First-principles data

MACE-MPA-0 (machine-learned potential) predicts that EuGe2-type calcium disilicide has a volume of 21.2 Å³ per atom. Measurements on it find a volume of 22.25 Å³/atom (diffraction).
PW91 predicts that AlVC2 (space group R-3m) has a volume of 9.4 Å³ per atom.
LDA predicts that 2H delafossite copper indium oxide (at 2 GPa) has a volume of 13.1 Å³ per atom. In the lab, CuInO2 (R-3m) at ambient pressure shows a volume of 13.60 Å³/atom (diffraction).
r2SCAN predicts that BGaP2 (space group R3m) has a volume of 15.8 Å³ per atom.
r2SCAN gives rock-salt SrS (space group Fm-3m) (+1.2% uniaxial strain along [111]) a volume of 27.8 Å³ per atom. Experiment gives unstrained SrS (Fm-3m) a volume of 27.14 Å³/atom (diffraction).
MACE-MPA-0 (machine-learned potential) predicts that AgAl (space group I41/amd) has a volume of 16.7 Å³ per atom. When AgAl (R-3m) is measured, the volume is 17.18 Å³/atom (diffraction).
PBEsol gives C15 TaV2 (space group Fd-3m) (+1% biaxial strain in the (001) plane) a volume of 14.7 Å³ per atom. Experimentally, unstrained TaV2 (Fd-3m) has a volume of 15.29 Å³/atom (diffraction).
PBE+rVV10L predicts that AlBNAs (space group R3m) (ε_[0001] = -3%, uniaxial) has a volume of 12.3 Å³ per atom.